Calculated properties

ordered NiGe0.5Si0.5 in P4/nmm, (001) biaxial strain, ε = -1.5% by PBEsol => lattice constant c 9.643 Å, density 7.646 g/cm³, mean distance to the nearest neighbour 2.340 Å, shortest distance from Ge to its first shell of neighbours 2.404 Å, longest distance from Ge to its first shell of neighbours 2.765 Å, strain normal to the (001) plane 1.125 %
MgVI4 in P2/m by PET-OMat-S+D3(BJ) (machine-learned potential) => shear modulus (Hill average) 11.38 GPa, Young's modulus (Hill average) 29.13 GPa, Poisson's ratio (Hill average) 0.280
ordered Cd0.4Zn0.6Se in I-4m2 by PBEsol => hole mass (harmonic mean over directions) 0.186 m_e
MnAu7 in I4/mmm by SevenNet-l3i5 (machine-learned potential) => volume 17 Å³ per atom
Ti3Re8Al in P3m1, (0001) biaxial strain, ε = +1.5% by r²SCAN => energy relative to the unstrained cell 8.818 meV/atom, mean in-plane stress, positive in tension 5.918 GPa
Cr3PtN in P-4m2 by r²SCAN => net moment 0.0 μB per atom
MnAgCu2 in R-3m by SevenNet-l3i5 (machine-learned potential) => volume 14 Å³ per atom
ordered Mg0.4Hg0.6Te in I-4m2, (001) biaxial strain, ε = -0.8% by PBEsol (remark: doubtful: the gap is so narrow that the bands may be inverted) => hole mass (harmonic mean over directions) 0.087 m_e
CoPd2IrGe8 in C2 by r²SCAN => volume 16 Å³ per atom
C5H9NO3S in P1, at 4.5 GPa by HSE06+D3(BJ) (remark: without LO-TO splitting) => top optical phonon 3493 cm⁻¹ [experimental value: C5H9NO3S (P1) at ambient pressure: highest zone-centre phonon = 3390 cm⁻¹ (FTIR)]
Ag2F3 in R-3c, input structure in space group R-3c by r²SCAN => energy of formation -1.2 eV per atom
AgCuHgSnSe4 in C2 by LDA => volume 26 Å³ per atom
TaNbMn in Imma by r²SCAN => calculated band gap 0.0 eV
MgCd3ZnS3Se2 in P1, P1-ordered, unlike-pair fraction 45% by HSE06 => energy relative to the Cm order with 37% unlike pairs -7.797 meV/atom
MnCo4In5 in P4/mmm by PET-OMat-S (machine-learned potential) => shear modulus (Hill average) 41.83 GPa, Young's modulus (Hill average) 110.2 GPa, elastic constant C11 135.8 GPa, elastic constant C12 80.68 GPa, elastic constant C13 87.37 GPa, elastic constant C33 119.4 GPa
Ta2Al3 in Cmcm, external pressure of 15 GPa by r²SCAN => longest distance from Ta to its first shell of neighbours 2.997 Å, change in volume -7.788 %